First-principles data

We ran rev-vdW-DF2 on cubic MoPt₃ in Pm-3m and found that its Debye temperature derived from elastic moduli is 319.8 K.
We ran PET-OMat-S (machine-learned potential) on tetragonal Ba₂CoNaN in P4/mmm and found that its isotropic shear modulus μ (Hill approximation) is 15.90 GPa, its modulus of elasticity (Hill average) is 42.50 GPa, its second-order elastic constant C11 is 76.62 GPa, its second-order elastic constant C12 is 9.07 GPa, its second-order elastic constant C13 is 16.87 GPa and its second-order elastic constant C33 is 185.4 GPa.
When tetragonal Cd₅OTe₄ in I-4m2 is calculated with PBEsol, the heat of formation is -0.4 eV/atom.
When Tb2O2Se in I4/mmm is calculated with SevenNet-l3i5 (machine-learned potential), the heat of formation is -3.1 eV/atom.
When monoclinic Pb₂Sn₂HgS₅ in Cm (+1.5% isotropic strain within the (001) plane) is calculated with SCAN+rVV10 (remark: doubtful), the hole effective mass (harmonic mean over directions) is 0.371 mₑ.
We ran r2SCAN+rVV10 on trigonal NbW₂MoS₈ in P3m1 and found that its cell volume per atom is 18 Å3/atom.
We ran revTPSS on cubic Fe₃As in Pm-3n and found that its magnetic moment is 1.8 μB per atom.
We ran PBEsol on monoclinic Sr₂V₂O₇ in C2/m and found that its heat of formation is -2.9 eV/atom.
When cubic ordered PbHf₀.₅Ti₀.₅O₃ in Fm-3m is calculated with PBEsol (remark: doubtful), the average electron effective mass is 0.76 mₑ.
When hexagonal ZnSnSSe in P6₃mc (+1% (0001) biaxial strain, out-of-plane dimension fixed) is calculated with HSE06, the calculated band gap is 1.3 eV.
When orthorhombic Sc₂Ir₂Al in Immm is calculated with r2SCAN, the density of states within about 0.2 eV of the Fermi energy is 0.454 states/eV per atom, the isotropic shear modulus μ (Hill approximation) is 49.72 GPa, the modulus of elasticity (Hill average) is 134.7 GPa, the polycrystalline Poisson's ratio ν (Hill average) is 0.354, the longitudinal wave speed cL in a polycrystal is 4.838 km s⁻¹ and the polycrystalline shear wave velocity is 2.298 km s⁻¹.
We ran r2SCAN on tetragonal Ti₈InC₄ in I4/m and found that its heat of formation is -0.8 eV/atom.
When cubic VCo in Pm-3m (+3% axial strain along [111] at fixed cross-section) is calculated with r2SCAN+SOC, the magnetic moment is 1.0 μB per atom.
When Mn5Si2 in C2/m is calculated with PET-OMat-S (machine-learned potential), the isotropic shear modulus μ (Hill approximation) is 106.1 GPa, the modulus of elasticity (Hill average) is 268.0 GPa, the highest Gamma-point phonon wavenumber of the calculated cell is 370.4 cm⁻¹, the polycrystalline Poisson's ratio ν (Hill average) is 0.263, the longitudinal wave speed cL in a polycrystal is 6.798 km s⁻¹ and the polycrystalline shear wave velocity is 3.857 km s⁻¹.
We ran rSCAN on rhombohedral MgGa₂SnO₆ in R3 (remark: doubtful: it includes the strain energy of another functional's geometry) and found that its heat of formation is -2.2 eV/atom.
When laitakarite (Bi₄Se₃) ([11-20] axis strained uniaxially by +2.4%) is calculated with GFN1-xTB (tight binding), the cell volume per atom is 28 Å3/atom. When unstrained Bi4Se3 (R-3m) is measured, the volume is 30.08 Å³/atom (diffraction).
When trigonal HfTi₂S₄Se₂ in P-3m1 is calculated with r2SCAN+D3(BJ), the crystal density is 4.902 g/cm^3, the avg. NN distance rNN is 2.485 angstrom, the lattice parameter a is 3.529 angstrom, the cell length c is 17.60 angstrom and the mean bond length between the Ti site and its 6 nearest neighbours is 2.495 angstrom.
When monoclinic C₆N₆Se₃ in P2₁/m is calculated with vdW-DF-cx, the calculated band gap is 0.5 eV.
When MgZn5O6 in C222 is calculated with PBEsol, the calculated minimum direct band gap is 1.005 eV.
When cubic MnCu₂Ga in Fm-3m (relaxed from Fm-3m) is calculated with MACE-MPA-0 (machine-learned potential), the heat of formation is -0.1 eV/atom.
When cubic Ag₇Cu in Fm-3m is calculated with r2SCAN, the K0 is 109 GPa.
We ran r2SCAN on hexagonal Zr₃Ir₂RhIn₃ in P-62m and found that its crystal density is 10.86 g/cm^3, its avg. NN distance rNN is 2.779 angstrom, its lattice parameter a is 7.697 angstrom, its cell length c is 3.296 angstrom and its mean bond length between the In site and its 4 nearest neighbours is 2.750 angstrom.
When LiVIrAl in F-43m is calculated with PET-OMat-S+D3(BJ) (machine-learned potential), the longitudinal wave speed cL in a polycrystal is 5.811 km s⁻¹, the polycrystalline shear wave velocity is 3.238 km s⁻¹ and the Debye temperature derived from elastic moduli is 458.1 K.
We ran PBEsol on tetragonal YO₂ in I4₁/amd and found that its cell volume per atom is 17 Å3/atom. In the lab, YO2 (P21/c) shows a volume of 17.16 Å³/atom (diffraction).